Calculations on F2N2TaY (P-4m2) with SevenNet-0 (machine-learned potential) (remark: without LO-TO splitting) yield a top optical phonon of 604 cm-1.

Calculations on Cu2Ni6PdSn3 (P-3m1) with PBEsol (remark: without LO-TO splitting) yield a top optical phonon of 247 cm-1.

With PBEsol, we obtain for Cd4SeTe5Zn2 (Pmm2) (remark: without LO-TO splitting) a top optical phonon of 187 cm-1.

Calculations on CaHgOS (P6_3mc) (-0.8% biaxial strain in the (0001) plane) with PBEsol (remark: without LO-TO splitting) yield a top optical phonon of 516 cm-1.

With PET-OMat-S (machine-learned potential), we obtain for Co4HfSi4Zr (Cmmm) (remark: without LO-TO splitting) a top optical phonon of 499 cm-1.

Calculations on Ga2AlP3 (P3m1) (+2% biaxial strain in the (0001) plane) with PBEsol (remark: without LO-TO splitting) yield a top optical phonon of 432 cm-1.

Calculations on AlAs2Ga2Sb (Imm2) (-1.5% uniaxial strain along [100]) with PET-OMAD-S (machine-learned potential) (remark: without LO-TO splitting) yield a top optical phonon of 354 cm-1.

With PET-OMat-S (machine-learned potential), we obtain for Cu2PbTe4Zr (Pm) (remark: without LO-TO splitting) a top optical phonon of 183 cm-1.

Calculations on AlGaN2 (P3m1) with PBE (remark: without LO-TO splitting) yield a top optical phonon of 688 cm-1.

Experimentally, MoSSe (P3m1) has a highest zone-centre phonon of 442 cm⁻¹ (film, 1 layer, 10 K, Raman). Calculations on MoSSe (P-6m2) (+1% biaxial strain in the (0001) plane) with LDA (remark: without LO-TO splitting) yield a top optical phonon of 458 cm-1.

Calculations on Ba2HfO6Pb (P4/mmm) with PBE (remark: without LO-TO splitting) yield a top optical phonon of 691 cm-1.

With PBEsol, we obtain for NaPZn (P4/nmm) (+3% uniaxial strain along [001]) (remark: without LO-TO splitting) a top optical phonon of 289 cm-1.

In the lab, GaAs (P63mc) shows a highest zone-centre phonon of 267 cm⁻¹ (nanostructure, Raman scattering at room temperature). Calculations on wurtzite gallium arsenide (+2.4% biaxial strain in the (0001) plane, other dimensions held) with Tersoff (force field) (remark: without LO-TO splitting) yield a top optical phonon of 330 cm-1.

Calculations on CNTaV (Cm) with PET-MAD-S 1.6 (machine-learned potential) (remark: without LO-TO splitting) yield a top optical phonon of 654 cm-1.

Calculations on BrCsI2Sn perovskite (P4/mmm) with PET-MAD-S 1.6 (machine-learned potential) (remark: without LO-TO splitting) yield a top optical phonon of 56 cm-1.

As measured, ZrGeO4 (I41/a) at ambient pressure has a highest zone-centre phonon of 802 cm⁻¹ (powder, Raman spectroscopy). With AM05, we obtain for ZrGeO4 (I-4m2) (at 6 GPa) (remark: without LO-TO splitting) a top optical phonon of 749 cm-1.